Computed values

PrCo12B6 (R-3m) by DFT (r2SCAN) => E_form -0.24 eV atom⁻¹
NiCrO4 (Cmcm) by DFT (r2SCAN) => net magnetic moment μ 0.00 μ_B/atom
Sr2Si5N8 (Pmn21), Au in an interstitial position by r2SCAN, against HSE06's band edges => E_C − E_D 2.18 eV, min(E_T − E_V, E_C − E_T) for the deepest defect level 2.18 eV, acceptor charge transition level referenced to the VBM 2.50 eV
Ba8SnGe7O24 (P1) by DD-RSH-CAM with spin-orbit coupling => computed band gap 7.22 eV
Ca2GaPN4 (Pmn21) by G0W0 with spin-orbit coupling => computed band gap 2.94 eV
AgZn3GaSe5 (P1) by DFT (r2SCAN) => average volume per atom 23.6 Å³ per atom
Ce4Sn3O4 (Amm2) by DFT (r2SCAN) => E_form -2.47 eV atom⁻¹
t-zirconium(IV) oxide, (102) facet by DFT (r2SCAN) => surface energy γ 1.24 J/m² [experiment: ZrO2 (tetragonal, P42/nmc): mean surface energy 0.9 J/m² (nanostructure, surface enthalpy, nanocrystalline samples, area from XRD crystallite size, oxide melt solution calorimetry)]
Ni2Co3O8 (C2/m) by DFT (r2SCAN) => ρ_calc 5.61 g cm⁻³, formation energy with respect to competing phases 69 meV atom⁻¹, energy of cohesion 4.67 eV atom⁻¹, density of states at the Fermi level 0.17 per eV per atom
Cu2Ga2Te3Se (C2), (210) facet by r2SCAN+rVV10 => surface energy γ 0.55 J/m²
Tl2PbBe2F8 (R-3m) by hybrid DFT (HSE06) => computed band gap 5.66 eV
Y3Si6N11 (P4bm) by hybrid DFT (HSE06) => average volume per atom 11.8 Å³ per atom
BaCuInS3 (Cmcm) by DFT (r2SCAN) => clamped-ion permittivity ε_∞ computed with the r2SCAN functional 7.38
Mg2InSbN4 (Pmn21), Li in an interstitial position by DFT (r2SCAN) (remark: may include the filling of a band) => binding energy of a single interstitial Li atom -0.65 eV, insertion voltage V_ins (one Li atom added) -0.65 V
MgSnAsP (I212121) by r2SCAN+rVV10 => shear modulus G 27 GPa, tensile modulus 70 GPa
ordered Mg0.25Zn0.75Se (P-43m) by r2SCAN+rVV10 => E_form -0.97 eV atom⁻¹
In2AsS (P4/mmm), (100) facet by DFT (r2SCAN) => work function Φ 4.18 eV
Sm2Zr2O7 (Fd-3m), (110) surface, on: anion by DFT (r2SCAN) => E_ads(H) on an anion -1.23 eV
zabuyelite (Li2CO3) (C2/c) by DFT (r2SCAN) => average volume per atom 9.7 Å³ per atom [experiment: volume 9.74 Å³/atom (diffraction)]
MgZrBi (P4/nmm) by DFT (r2SCAN) => mean specific surface energy of the Wulff polyhedron 0.53 J/m², flatness of the equilibrium crystal habit 1.056, equilibrium crystal shape (ECS) elongation 1, sphericity Ψ of the equilibrium particle shape 0.88, 5 nm particle formation energy -0.102 eV atom⁻¹
titanium(IV) carbonate (Ti(CO3)2) (Pa-3) by DFT (r2SCAN) => self-trapping energy of the hole polaron 0.58 eV, separation between the STH level and the top of the valence band 1.67 eV, O-centered hole polaron level depth 1.67 eV
LiPH2S2 (C2/m) by r2SCAN+D4 => bulk modulus 13 GPa
CuGaGeTe4 (I-4) by hybrid DFT (HSE06) => computed band gap 0.79 eV
Ag8Zn4In (C2/m) by DFT (r2SCAN) => ρ_calc 9.50 g cm⁻³, formation energy with respect to competing phases 35 meV atom⁻¹, energy of cohesion 2.42 eV atom⁻¹, density of states at the Fermi level 0.28 per eV per atom